First-principles data

L21 Co2TiGa
functional: HSEsol
lattice constant a: 5.809 Å
experimental value: a = 5.848 Å (L2_1)

Pb3Bi2S6 [Cmcm]
functional: r²SCANh
remark: it relaxed far from the starting structure
lattice constant a: 4.105 Å
lattice constant b: 13.497 Å
lattice constant c: 20.807 Å
experimental value: a = 4.09, b = 13.58, c = 20.51 Å (diffraction, on the paper's own axes)

La5Ge3 [P63/mcm]
functional: rev-vdW-DF2
lattice constant a: 8.975 Å
lattice constant c: 6.836 Å
experimental value: a = 8.96, c = 6.8 Å (hexagonal)

zinc-blende gallium(III) arsenide
functional: optB86b-vdW
lattice constant a: 5.704 Å
experimental value: a = 5.65 Å (zincblende, 298 K)

YCo3B2 [P6/mmm]
functional: BLYP
lattice constant a: 5.072 Å
lattice constant c: 3.045 Å
experimental value: a = 5.032, c = 3.025 Å (X-ray diffraction)

chalcopyrite AgFeSe2 [I-42d]
functional: PBE
lattice constant a: 5.912 Å
lattice constant c: 11.039 Å

parascandolaite (potassium magnesium trifluoride)
functional: HSEsol
lattice constant a: 3.958 Å
experimental value: a = 4.01 Å (perovskite, cubic or pseudocubic cell)

hP12-tungsten diboride
functional: vdW-DF-cx
lattice constant a: 3.009 Å
lattice constant c: 14.005 Å
experimental value: a = 2.984, c = 13.886 Å (polycrystal, powder XRD)